LTO La2NiO4: calculated and measured properties

### Band gap
| source | value | notes |
|---|---|---|
| hybrid DFT (HSE06) | 3.42 eV | calculated |
| SOGGA | 0.00 eV | calculated |
| GW (G₀W₀@r²SCAN) | 3.01 eV | calculated |
| r²SCAN+U+rVV10 | 2.25 eV | calculated |
| DFT-PBE | 0.77 eV | calculated |
| DFT-PBEsol | 0.00 eV | calculated |
| r²SCAN+U | 2.48 eV | calculated |
| PBE+U | 2.97 eV | calculated |
| DFT (LDA) | 0.00 eV | calculated |
| DFT (r2SCAN) | 0.48 eV | calculated |
| PBEsol+DMFT | 0.66 eV | calculated |
| N12 | 0.00 eV | calculated |
| lab | 4.0 eV | charge-transfer gap from optical and X-ray absorption spectra |

### Néel temperature
| source | value | notes |
|---|---|---|
| r²SCAN+U fit to orders, Monte Carlo | 173 K | calculated |
| DFT (r2SCAN) | 235 K | calculated |
| lab | 327 K | orthorhombic Bmab, oxygen excess near zero, sample dependent |

### Volume
| source | value | notes |
|---|---|---|
| DFT-PBE | 13.76 Å³/atom | calculated |
| DFT (r2SCAN) | 13.53 Å³/atom | calculated |
| PBE+U | 13.9 Å³/atom | calculated |
| r²SCAN+U | 13.65 Å³/atom | calculated |
| hybrid DFT (HSE06) | 13.56 Å³/atom | calculated |
| DFT-PBEsol | 12.95 Å³/atom | calculated |
| CHGNet 0.3.0 (machine-learned potential) | 13.92 Å³/atom | calculated |
| r²SCAN+U+rVV10 | 13.49 Å³/atom | calculated |
| lab | 13.39 Å³/atom | diffraction |
| lab | 13.47 Å³/atom | diffraction |